Computed values

Within PBEsol, Ti4NbMo3C4 (space group R3m) (remark: doubtful: the cell is unstable against strain in DFT) is found to have an elastic stiffness c11 of 260.6 GPa, an elastic stiffness c12 of 189.1 GPa, an elastic stiffness c13 of 165.5 GPa, an elastic stiffness c33 of 281.7 GPa and an elastic stiffness c44 of -3.77 GPa.
Fe4 Mg1 Y1 (space group F-43m) was studied in PET-OMat-S (machine-learned potential), where its V/N equals 15 A^3/atom.
O4 Sb1 Sc1 (space group P21/c) was studied in MACE-MPA-0 (machine-learned potential), where its minimum optical phonon frequency ω_min at the Γ point (imaginary modes negative) equals 120.4 cm-1.
Within PBEsol, SrAg4 (space group I4/mmm) is found to have a room-temperature resistivity of 12 μΩ-cm.
Within PBEsol, Cr1 Ir10 Ta1 (space group C2/m) is found to have a V/N of 14 A^3/atom.
Mg3Cd4S5Se2 (space group R3m) was studied in PET-OMAD-S (machine-learned potential), where its bulk elastic modulus equals 55 GPa.
B2 CoFe (space group Pm-3m) was studied in vdW-DF2, where its DOS within ~0.4 eV of E_F equals 0.979 states/eV per atom, its spin polarization ratio near the Fermi energy equals -69.36 % and its maximum spin magnetic moment on a single atom equals 2.718 μB. In experiments on CoFe (Pm-3m), the ordered moment is 2.8 μB (for Fe, ordered alloy, approximate, neutron diffraction and magnetization).
Within SevenNet-0 (machine-learned potential), Hg1 Mg3 O4 (space group P-43m) (remark: without LO-TO splitting) is found to have a maximum zone-center phonon frequency (no LO-TO splitting) of 473 cm-1.
Within r²SCAN, Br1 Cl5 Lu1 Rb3 (space group P1) is found to have a maximum zone-centre phonon frequency ω_max of the modelled cell of 268.0 cm-1 and a ΔE_mix vs. R-3 Rb3LuCl6 and R-3 Rb3LuBr6 of -2.376 meV/atom.
Within r²SCAN, Ag2 Al1 Cu2 In1 Zr2 (space group P-4m2) (on the lattice of Zr2Pd2Ag2InAl) is found to have a calculated bandgap energy of 0.0 eV.
Cu3PS4 (space group Pmn21) (-0.8% biaxial strain in the (001) plane) was studied in B3PW91, where its calculated minimum vertical band gap equals 2.773 eV.
Within HSE06, Br4 I2 In1 Rb2 Sc1 (space group P-1) (remark: doubtful: it includes the strain energy of another functional's geometry) is found to have a ΔE_mix vs. R-3 Rb2ScInI6 and R-3 Rb2ScInBr6 of -5.749 meV/atom.
Within PET-OMAD-S (machine-learned potential), Al2 Ga2 In1 N5 (space group Imm2) is found to have a bulk elastic modulus of 174 GPa.
In1 La2 Sn1 (space group P4/mmm) was studied in rev-vdW-DF2, where its DOS within ~0.2 eV of E_F equals 0.858 states/eV per atom and its avg. Fermi velocity v_F equals 3.000 10⁵ m/s.
Cr1 Mg1 O4 (space group Cmcm) was studied in r²SCAN, where its ρ_calc equals 3.219 g/cm³, its mean NN distance equals 1.720 Å, its cell length a equals 5.498 Å, its b lattice parameter equals 8.318 Å, its lattice parameter c equals 6.330 Å and its ⟨d⟩ from the Cr site to its 4 NNs equals 1.657 Å. Experimentally, it has a = 5.497, b = 8.368, c = 6.147 Å (diffraction, on the paper's own axes).
Au3 Cs1 P2 Rb2 (space group R-3m) was studied in DD-r2SCANH, where its calculated minimum vertical band gap equals 2.158 eV.
Within SevenNet-0 (machine-learned potential), Cs2 I2 O1 Rb2 (space group I4/mmm) is found to have an elastic stiffness c11 of 19.54 GPa, an elastic stiffness c12 of 5.89 GPa, an elastic stiffness c13 of 3.72 GPa, an elastic stiffness c33 of 13.53 GPa, an elastic stiffness c44 of 0.05 GPa and a maximum zone-centre phonon frequency ω_max of the modelled cell of 169.3 cm-1.
Within PET-MAD-S 1.6 (machine-learned potential), Cd1 Mg2 Se4 Zn1 (space group Pmm2) is found to have a V/N of 26 A^3/atom.
Within r2SCAN+SOC, Al1 In1 La1 Y1 (space group Imm2) is found to have a DOS within ~0.4 eV of E_F of 0.479 states/eV per atom.
Within r²SCAN, Cl1 In1 (space group P63/mmc) (remark: without LO-TO splitting) is found to have a maximum zone-center phonon frequency (no LO-TO splitting) of 85 cm-1.
SnSb2S2Te2 (space group R3m) (+0.8% uniaxial strain along [1-100]) was studied in PBE0-1/3, where its calculated minimum vertical band gap equals 0.463 eV.
Within PBEsol+D3, Lu2AsBi (space group R-3m) (+1.2% biaxial strain in the (0001) plane) is found to have a DOS within ~0.2 eV of E_F of 0.170 states/eV per atom and an avg. Fermi velocity v_F of 6.920 10⁵ m/s.
Hf2 S1 Se5 Sn1 (space group Cm) was studied in r2SCAN+D3(BJ), where its directional harmonic mean hole mass ⟨1/m_h*⟩⁻¹ equals 0.534 m₀.
Within PBEsol, Na4RaP2 (space group R-3m) (-1% uniaxial strain along [1-100]) (remark: without LO-TO splitting) is found to have a maximum zone-center phonon frequency (no LO-TO splitting) of 244 cm-1.